half-Heusler VFeSb
functional: DFT-PBEsol
lowest optical-branch frequency at the BZ center (negative for an imaginary mode): 223.1 1/cm
κl,avg (300 K): 24.00 W/m·K
orientation-averaged phonon thermal conductivity at 300 K for isotopically pure material: 24.24 W/m·K
measured: thermal conductivity 13 W/(m K) (300 K)

cubic Li₃Sb, +5.4% [001]/[110] shear strain
functional: DFT (r2SCAN)
mean nearest-neighbor separation: 2.755 angstrom
distance from antimony to the closest atom in its first coordination shell: 2.753 angstrom
maximum distance from Sb to its first-shell neighbors: 2.921 angstrom

AlB2-type ZrB₂ (P6/mmm)
functional: DFT-PBEsol
density of states within about 0.2 eV of the Fermi energy: 0.098 states/eV per atom
ħω_p (directional average): 4.459 eV
ωp (basal plane): 4.530 eV
ωp ∥ c: 4.312 eV
⟨ρλ⟩ (orientational average): 22.76 10⁻¹⁶ Ω m²
ρ0λ within the basal plane: 22.04 10⁻¹⁶ Ω m²

zincblende CdS (F4̄3m), under uniaxial strain of +1.2% in the [111] direction
functional: Stillinger-Weber (force field)
energy relative to the unstrained structure: 1.233 meV/atom
uniaxial stress (+ tensile, − compressive): 1.325 GPa